{"compound": "KMgSb", "space_group": "P4/nmm", "expt.": "volume 31.65 Å³/atom (diffraction)", "method": "PBEsol", "volume per atom [Å^3/atom]": 31.3}
{"compound": "HgSc2SeTe3", "space_group": "P1", "method": "revM06", "volume per atom [Å^3/atom]": 35.1}